Computed values

According to PBEsol on HSE06 bands with spin–orbit coupling, LiZrPdGa intermetallic (F-43m, cubic) has an isotropically averaged electron mobility μe at 300 K of 61.59 cm²/Vs and a Tr(μh)/3 at T = 300 K of 96.44 cm²/Vs. According to PBEsol on HSE06 bands with spin–orbit coupling, AlN (Fm-3m) (-1% biaxial strain in the (111) plane) has an isotropically averaged electron mobility μe at 300 K of 669.0 cm²/Vs, an electron mobility μn (avg. in strained plane, T = 300 K) of 562.5 cm²/Vs, a 300 K electron mobility, perpendicular to the plane of strain of 882.0 cm²/Vs, a Tr(μh)/3 at T = 300 K of 103.8 cm²/Vs, a mean mobility of holes parallel to the strained plane at 300 K of 135.9 cm²/Vs and a component of the hole mobility tensor normal to the strained plane at 300 K of 39.55 cm²/Vs. In experiments on unstrained AlN (P63mc), the electron mobility is 426 cm²/(V s). In experiments on unstrained AlN (wurtzite, P63mc), the hole mobility is 14 cm²/(V s) (300 K, intrinsic). At the PBEsol on HSE06 bands with spin–orbit coupling level, BaZrN2 (barium zirconium nitride) (P4/nmm, tetragonal) shows an isotropically averaged electron mobility μe at 300 K of 82.58 cm²/Vs, a mobility of electrons within the basal plane at T = 300 K of 123.8 cm²/Vs, an electron mobility along the c axis at 300 K of 0.112 cm²/Vs, a Tr(μh)/3 at T = 300 K of 45.48 cm²/Vs, a hole mobility within the (001) plane at 300 K of 61.67 cm²/Vs and a c-axis μp at 300 K of 13.09 cm²/Vs. At the PBEsol on HSE06 bands with spin–orbit coupling level, ordered Sn0.5Ge0.5O2 (Cmmm, orthorhombic) (+1.5% equibiaxial strain in (001)) shows an isotropically averaged electron mobility μe at 300 K of 415.3 cm²/Vs, an electron mobility μn (avg. in strained plane, T = 300 K) of 368.9 cm²/Vs and a 300 K electron mobility, perpendicular to the plane of strain of 508.1 cm²/Vs. According to PBEsol on HSE06 bands with spin–orbit coupling, ordered Ge0.5Si0.5C (P-6m2, hexagonal) (under 3 GPa pressure) has an isotropically averaged electron mobility μe at 300 K of 176.4 cm²/Vs, a mobility of electrons within the basal plane at T = 300 K of 231.5 cm²/Vs, an electron mobility along the c axis at 300 K of 66.30 cm²/Vs, a Tr(μh)/3 at T = 300 K of 52.89 cm²/Vs, a hole mobility within the (001) plane at 300 K of 67.72 cm²/Vs and a c-axis μp at 300 K of 23.23 cm²/Vs. At the PBEsol on HSE06 bands with spin–orbit coupling level, Zr2N2O (I4/mmm) (-0.8% biaxial strain in the (001) plane) shows an isotropically averaged electron mobility μe at 300 K of 189.9 cm²/Vs, an electron mobility μn (avg. in strained plane, T = 300 K) of 283.9 cm²/Vs, a 300 K electron mobility, perpendicular to the plane of strain of 1.938 cm²/Vs, a Tr(μh)/3 at T = 300 K of 71.37 cm²/Vs, a mean mobility of holes parallel to the strained plane at 300 K of 106.3 cm²/Vs and a component of the hole mobility tensor normal to the strained plane at 300 K of 1.413 cm²/Vs. According to PBEsol on HSE06 bands with spin–orbit coupling, zinc-blende BP (F-43m) (+1% uniaxial strain along [110]) has an isotropically averaged electron mobility μe at 300 K of 1709 cm²/Vs, an electron mobility parallel to the applied stress at 300 K of 2710 cm²/Vs, a mean transverse electron mobility (⊥ to the loading axis, 300 K) of 1208 cm²/Vs, a Tr(μh)/3 at T = 300 K of 1572 cm²/Vs, a μh along the stress axis at 300 K of 1318 cm²/Vs and a mean transverse hole mobility μh (⊥ loading axis, T = 300 K) of 1700 cm²/Vs. Measurements on unstrained BP (F-43m) find an electron mobility of 40 cm²/(V s) (300 K) and a hole mobility of 70 cm²/(V s) (300 K). At the PBEsol on HSE06 bands with spin–orbit coupling level, ordered Ga0.5Al0.5N (Pmn21, orthorhombic) (-1.5% equibiaxial strain in (001)) shows an isotropically averaged electron mobility μe at 300 K of 890.7 cm²/Vs, an electron mobility μn (avg. in strained plane, T = 300 K) of 942.4 cm²/Vs, a 300 K electron mobility, perpendicular to the plane of strain of 787.3 cm²/Vs, a Tr(μh)/3 at T = 300 K of 73.53 cm²/Vs, a mean mobility of holes parallel to the strained plane at 300 K of 92.69 cm²/Vs and a component of the hole mobility tensor normal to the strained plane at 300 K of 35.21 cm²/Vs. In experiments on Ga0.5Al0.5N (alloy, P63mc), the electron mobility is 33.6 cm²/(V s) (film, doped, 1.4e+18 carriers per cm³, 295 K, Hall mobility, van der Pauw Hall effect). In experiments on Ga0.5Al0.5N (alloy, wurtzite, P63mc), the hole mobility is 2.7 cm²/(V s) (film, 2.2e+17 carriers per cm³, p-type, Mg-doped, on AlN/sapphire template). According to PBEsol on HSE06 bands with spin–orbit coupling, GeC (P42/mnm, tetragonal) has an isotropically averaged electron mobility μe at 300 K of 938.0 cm²/Vs and a mobility of electrons within the basal plane at T = 300 K of 1009 cm²/Vs. At the PBEsol on HSE06 bands with spin–orbit coupling level, GaN (gallium nitride) (+2% equibiaxial strain in (10-10)) shows an isotropically averaged electron mobility μe at 300 K of 1938 cm²/Vs, an electron mobility μn (avg. in strained plane, T = 300 K) of 1979 cm²/Vs, a 300 K electron mobility, perpendicular to the plane of strain of 1856 cm²/Vs, a Tr(μh)/3 at T = 300 K of 135.2 cm²/Vs, a mean mobility of holes parallel to the strained plane at 300 K of 56.92 cm²/Vs and a component of the hole mobility tensor normal to the strained plane at 300 K of 291.8 cm²/Vs. As measured, unstrained GaN (hexagonal, P63mc) has an electron mobility of 900 cm²/(V s) (298 K). As measured, unstrained GaN (wurtzite, P63mc) has a hole mobility of 30 cm²/(V s) (300 K). According to PBEsol on HSE06 bands with spin–orbit coupling, rutile GeO2 (P42/mnm) (-1% biaxial strain in the (110) plane) has an isotropically averaged electron mobility μe at 300 K of 402.1 cm²/Vs, an electron mobility μn (avg. in strained plane, T = 300 K) of 425.8 cm²/Vs and a 300 K electron mobility, perpendicular to the plane of strain of 354.8 cm²/Vs. According to PBEsol on HSE06 bands with spin–orbit coupling, HfSiC2 (P3m1, trigonal) (under uniaxial strain of -0.5% in the [0001] direction) (remark: doubtful) has an isotropically averaged electron mobility μe at 300 K of 622.4 cm²/Vs and a mean transverse electron mobility (⊥ to the loading axis, 300 K) of 862.6 cm²/Vs. At the PBEsol on HSE06 bands with spin–orbit coupling level, SrCa2As2 (P-3m1) shows an isotropically averaged electron mobility μe at 300 K of 29.34 cm²/Vs, a mobility of electrons within the basal plane at T = 300 K of 32.50 cm²/Vs, an electron mobility along the c axis at 300 K of 23.00 cm²/Vs, a Tr(μh)/3 at T = 300 K of 19.43 cm²/Vs, a hole mobility within the (001) plane at 300 K of 9.218 cm²/Vs and a c-axis μp at 300 K of 39.84 cm²/Vs. According to PBEsol on HSE06 bands with spin–orbit coupling, NaInS2 (R3m) has an isotropically averaged electron mobility μe at 300 K of 41.20 cm²/Vs, a mobility of electrons within the basal plane at T = 300 K of 50.38 cm²/Vs and an electron mobility along the c axis at 300 K of 22.82 cm²/Vs. According to PBEsol on HSE06 bands with spin–orbit coupling, CaMgTe2 (calcium magnesium telluride) (R-3m, rhombohedral) (-2.4% equibiaxial strain in (0001)) has an isotropically averaged electron mobility μe at 300 K of 97.53 cm²/Vs, an electron mobility μn (avg. in strained plane, T = 300 K) of 78.91 cm²/Vs, a 300 K electron mobility, perpendicular to the plane of strain of 134.8 cm²/Vs, a Tr(μh)/3 at T = 300 K of 75.98 cm²/Vs, a mean mobility of holes parallel to the strained plane at 300 K of 96.25 cm²/Vs and a component of the hole mobility tensor normal to the strained plane at 300 K of 35.44 cm²/Vs. According to PBEsol on HSE06 bands with spin–orbit coupling, B2NP (P-4m2, tetragonal) (-1.5% equibiaxial strain in (110)) (remark: doubtful: the k-mesh, or the interpolation on it, may be too coarse) has an isotropically averaged electron mobility μe at 300 K of 474.0 cm²/Vs, an electron mobility μn (avg. in strained plane, T = 300 K) of 380.9 cm²/Vs, a 300 K electron mobility, perpendicular to the plane of strain of 660.1 cm²/Vs, a Tr(μh)/3 at T = 300 K of 478.2 cm²/Vs, a mean mobility of holes parallel to the strained plane at 300 K of 402.4 cm²/Vs and a component of the hole mobility tensor normal to the strained plane at 300 K of 629.9 cm²/Vs. According to PBEsol on HSE06 bands with spin–orbit coupling, InBN2 (I-42d, tetragonal) has an isotropically averaged electron mobility μe at 300 K of 284.3 cm²/Vs, a mobility of electrons within the basal plane at T = 300 K of 316.6 cm²/Vs, an electron mobility along the c axis at 300 K of 219.7 cm²/Vs, a Tr(μh)/3 at T = 300 K of 61.18 cm²/Vs, a hole mobility within the (001) plane at 300 K of 66.68 cm²/Vs and a c-axis μp at 300 K of 50.18 cm²/Vs. According to PBEsol on HSE06 bands with spin–orbit coupling, wurtzite ZnSe ([11-20]–[1-100] shear strain: +3.6%) has an isotropically averaged electron mobility μe at 300 K of 743.4 cm²/Vs and a Tr(μh)/3 at T = 300 K of 79.29 cm²/Vs. In experiments on unstrained ZnSe (F-43m), the electron mobility is 600 cm²/(V s) (295 K). In experiments on unstrained ZnSe (phase not stated), the hole mobility is 28 cm²/(V s) (300 K, zincblende and wurtzite not distinguished). At the PBEsol on HSE06 bands with spin–orbit coupling level, Sc2Se3 (scandium selenide) (R-3m, rhombohedral) shows an isotropically averaged electron mobility μe at 300 K of 43.95 cm²/Vs, a mobility of electrons within the basal plane at T = 300 K of 47.44 cm²/Vs, an electron mobility along the c axis at 300 K of 36.98 cm²/Vs, a Tr(μh)/3 at T = 300 K of 34.96 cm²/Vs, a hole mobility within the (001) plane at 300 K of 17.30 cm²/Vs and a c-axis μp at 300 K of 70.29 cm²/Vs. According to PBEsol on HSE06 bands with spin–orbit coupling, Se (P3121) has an isotropically averaged electron mobility μe at 300 K of 534.0 cm²/Vs, a mobility of electrons within the basal plane at T = 300 K of 385.9 cm²/Vs, an electron mobility along the c axis at 300 K of 830.1 cm²/Vs, a Tr(μh)/3 at T = 300 K of 73.27 cm²/Vs, a hole mobility within the (001) plane at 300 K of 48.55 cm²/Vs and a c-axis μp at 300 K of 122.7 cm²/Vs. When it is measured, the electron mobility is 2 cm²/(V s) (293 K), the hole mobility is 0.15 cm²/(V s) (trigonal, single crystal, 1e+14 carriers per cm³, 298 K, Hall mobility, approximate, thermally activated mobility, not lattice-limited, Hall effect and conductivity) and the hole mobility is 28 cm²/(V s) (single crystal, along c, 300 K, magnetoconductivity up to 30 kG). At the PBEsol on HSE06 bands with spin–orbit coupling level, In2BP3 (I-4m2, tetragonal) (-1% equibiaxial strain in (001)) shows an isotropically averaged electron mobility μe at 300 K of 157.0 cm²/Vs, an electron mobility μn (avg. in strained plane, T = 300 K) of 201.7 cm²/Vs, a 300 K electron mobility, perpendicular to the plane of strain of 67.60 cm²/Vs, a Tr(μh)/3 at T = 300 K of 288.1 cm²/Vs, a mean mobility of holes parallel to the strained plane at 300 K of 286.7 cm²/Vs and a component of the hole mobility tensor normal to the strained plane at 300 K of 290.9 cm²/Vs. At the PBEsol on HSE06 bands with spin–orbit coupling level, sphalerite-type CdSe (under uniaxial strain of +1.5% in the [111] direction) shows an isotropically averaged electron mobility μe at 300 K of 762.2 cm²/Vs, an electron mobility parallel to the applied stress at 300 K of 775.7 cm²/Vs, a mean transverse electron mobility (⊥ to the loading axis, 300 K) of 755.5 cm²/Vs, a Tr(μh)/3 at T = 300 K of 52.02 cm²/Vs, a μh along the stress axis at 300 K of 30.89 cm²/Vs and a mean transverse hole mobility μh (⊥ loading axis, T = 300 K) of 62.59 cm²/Vs. When unstrained CdSe (zincblende, F-43m) is measured, the hole mobility is 10 cm²/(V s) (intrinsic). When unstrained CdSe (β, F-43m) is measured, the electron mobility is 500 cm²/(V s) (single crystal, 300 K, largest measured, nearly pure). According to PBEsol on HSE06 bands with spin–orbit coupling, ordered Sc0.25In0.25Al0.5N (P2/m, monoclinic) (+2% equibiaxial strain in (001)) has an isotropically averaged electron mobility μe at 300 K of 124.1 cm²/Vs, an electron mobility μn (avg. in strained plane, T = 300 K) of 124.6 cm²/Vs, a 300 K electron mobility, perpendicular to the plane of strain of 123.1 cm²/Vs, a Tr(μh)/3 at T = 300 K of 70.69 cm²/Vs, a mean mobility of holes parallel to the strained plane at 300 K of 31.17 cm²/Vs and a component of the hole mobility tensor normal to the strained plane at 300 K of 149.7 cm²/Vs. At the PBEsol on HSE06 bands with spin–orbit coupling level, MgZrN2 (magnesium zirconium nitride) (R-3m, rhombohedral) (+1% equibiaxial strain in (0001)) shows an isotropically averaged electron mobility μe at 300 K of 261.1 cm²/Vs, an electron mobility μn (avg. in strained plane, T = 300 K) of 265.5 cm²/Vs, a 300 K electron mobility, perpendicular to the plane of strain of 252.4 cm²/Vs, a Tr(μh)/3 at T = 300 K of 51.67 cm²/Vs, a mean mobility of holes parallel to the strained plane at 300 K of 31.60 cm²/Vs and a component of the hole mobility tensor normal to the strained plane at 300 K of 91.82 cm²/Vs.